Simulation summary

Calculations on InSc$_4$N$_5$ in Immm, orthorhombic (ε_[001] = +1.2%, uniaxial) with PET-MAD-S 1.6 (machine-learned potential) yield a total energy per atom referenced to zero strain of 1.830 meV/atom and a uniaxial tensile stress (negative in compression) of 4.129 GPa.
Calculations on 4H-zinc sulfide in P6$_3$mc, hexagonal (ε$_{biax}$ = -1.5% in the (0001) plane) with PET-OMat-S (machine-learned potential) (remark: without LO-TO splitting) yield a highest-frequency Γ mode without LO–TO splitting of 333 cm-1. As measured, unstrained ZnS (F-43m) has a highest zone-centre phonon of 277 cm⁻¹ (Raman scattering at room temperature).
Calculations on In$_3$AlP$_4$ in P-43m, cubic (ε_[110] = +2%, uniaxial) with GW (G₀W₀@PBEsol) yield a theoretical band-gap energy of 1.7 eV. As measured, In3AlP4 (alloy, P63mc) has a band gap of 2.05 eV (nanostructure, 300 K, cathodoluminescence).
Calculations on Cu$_2$NiPt in Pmm2, orthorhombic with r²SCAN yield a near-Fermi-level density of states (DOS, window half-width ≈ 0.2 eV) of 0.750 states/eV per atom, a Fermi velocity averaged over the Fermi surface of 3.375 10⁵ m/s and a maximum local spin moment of 0.664 μB.
With r²SCAN, we obtain for zinc silicate-II an atomic volume of 11 A^3/atom. Experiment gives Zn2SiO4 (R-3) a volume of 12.42 Å³/atom (diffraction).
With PET-OMat-S+D3(BJ) (machine-learned potential), we obtain for Ge4SSe7 in C2 (+0.5% biaxial strain in the (010) plane) (remark: doubtful: it relaxed to a cell whose proportions differ from the given one's by over 8%) a total energy per atom referenced to zero strain of 0.230 meV/atom and a ⟨σ$_∥$⟩ (tension positive) of 0.276 GPa.
Calculations on ScNbO$_4$ (scandium niobate) in P2$_1$, monoclinic with SevenNet-l3i5 (machine-learned potential) yield a formation energy per atom of -3.0 eV per atom.
With GGA-PBE, we obtain for ZnAgLa in P-6m2, hexagonal an atomic volume of 24 A^3/atom.
Calculations on WMoCuAl5 in P4/mmm (-3% biaxial strain in the (110) plane) with GGA-PBE yield a total energy per atom referenced to zero strain of 34.36 meV/atom and a ⟨σ$_∥$⟩ (tension positive) of -13.09 GPa.
With PET-OMat-S+D3(BJ) (machine-learned potential), we obtain for SiGe in P3m1, trigonal (ε_[1-100] = +0.5%, uniaxial) an atomic volume of 21 A^3/atom.
With HSE, we obtain for Si$_2$ZrO$_6$ in Immm, orthorhombic a theoretical lowest direct bandgap of 3.673 eV.
With PET-OMat-S+D3(BJ) (machine-learned potential), we obtain for AlGa$_5$In$_2$N$_8$ in Cm, monoclinic an atomic volume of 12 A^3/atom.
Calculations on NiCo$_2$Nb$_3$Si$_3$ in P3m1, trigonal with GGA-PBE yield an atomic volume of 15 A^3/atom.
With GGA-PBE, we obtain for In$_3$PSb$_2$ in I-4m2, tetragonal (ε$_{biax}$ = +0.5% in the (001) plane) an atomic volume of 33 A^3/atom.
Calculations on SnCdBr$_4$ in C2/m, monoclinic with GLLB-SC yield a harmonic mean of the directional hole effective masses of 1.288 m0.
Calculations on ZnCuGe$_2$O$_6$ in R3, rhombohedral with PBE+U yield a spin polarisation in the vicinity of the Fermi level of -99.97 %.
With GGA-PBE, we obtain for LuNbSi2 in Pmc21 a formation energy per atom of -0.7 eV per atom.
Calculations on La2YScO6 in P3m1 with SevenNet-l3i5 (machine-learned potential) (remark: without LO-TO splitting) yield a highest-frequency Γ mode without LO–TO splitting of 596 cm-1.
With GGA-PBEsol, we obtain for RuNiSi4 in R-3m (at 4 GPa) a cell parameter a of 3.831 angstrom, a length of lattice vector c of 19.33 angstrom, a mass density of 5.517 g cm⁻³, an average nearest-neighbor distance of 2.336 angstrom, a shortest bond length from Ni to its first coordination sphere of 2.309 angstrom and a longest Ni–X distance (X = first-shell neighbor) of 2.347 angstrom.
With GGA-PBE, we obtain for ZnMgSe$_2$ in P3m1, trigonal (ε_[1-100] = +0.5%, uniaxial) a theoretical band-gap energy of 1.5 eV.
With PET-OMAD-S (machine-learned potential), we obtain for Hf$_2$GeSiO$_8$ in Pmmm, orthorhombic an atomic volume of 11 A^3/atom.
With GGA-PBE, we obtain for AlInO$_3$ in R3c, rhombohedral (ε$_{biax}$ = +4.5% in the (0001) plane) a cell parameter a of 5.433 angstrom, a length of lattice vector c of 13.14 angstrom, a mass density of 5.630 g cm⁻³, an average nearest-neighbor distance of 2.002 angstrom, a shortest bond length from O to its first coordination sphere of 1.956 angstrom and a longest O–X distance (X = first-shell neighbor) of 2.339 angstrom.
Calculations on HfZrO4 in P-4m2 (+0.8% biaxial strain in the (001) plane) with DFT-LDA yield an atomic volume of 11 A^3/atom.
With GGA-PBE, we obtain for CuPt-ordered AlGaAs$_2$ in R3m, rhombohedral (ε$_{biax}$ = +2% in the (0001) plane) an ε$_⊥$ (normal to the (0001) plane) of -0.863 %.
With PBE+D3(BJ), we obtain for Mo$_4$SeS$_7$ in Cm, monoclinic (ε$_{biax}$ = +2.25% in the (001) plane) a cell parameter a of 25.51 angstrom, a cell length b of 3.235 angstrom, a length of lattice vector c of 5.445 angstrom, a mass density of 5.221 g cm⁻³, an average nearest-neighbor distance of 2.404 angstrom and a shortest bond length from Se to its first coordination sphere of 2.520 angstrom.
Calculations on Ga$_2$Al$_2$SiO$_8$ in C2/m, monoclinic with PBE0@PBE yield a theoretical band-gap energy of 6.1 eV.
Calculations on BiInS$_2$ in P3m1, trigonal (at a pressure of 1.5 GPa) with HSE06@PBE yield a theoretical band-gap energy of 1.1 eV.
Calculations on Mn$_2$Ge$_2$Se$_3$Te in Pm, monoclinic (ε_[100] = -2.4%, uniaxial) with SCAN yield a net magnetic moment μ of 1.2 μB per atom.
Calculations on C14 Laves phase Fe$_2$Ti (ε_[11-20] = +1%, uniaxial) with MACE-MPA-0 (machine-learned potential) yield a total energy per atom referenced to zero strain of 0.718 meV/atom and a uniaxial tensile stress (negative in compression) of 1.792 GPa.
Calculations on rocksalt sodium iodide with SCAN yield an atomic volume of 33 A^3/atom. In experiments on it, the volume is 33.90 Å³/atom (diffraction).
With rev-vdW-DF2, we obtain for SnPt2S3Se3 in P3m1 (+1.5% uniaxial strain along [11-20]) an atomic volume of 21 A^3/atom.
Calculations on a free-standing 2D crystal of TaSnTiS$_6$ with DFT-LDA yield a near-Fermi-level density of states (DOS, window half-width ≈ 0.2 eV) of 0.191 states/eV per atom.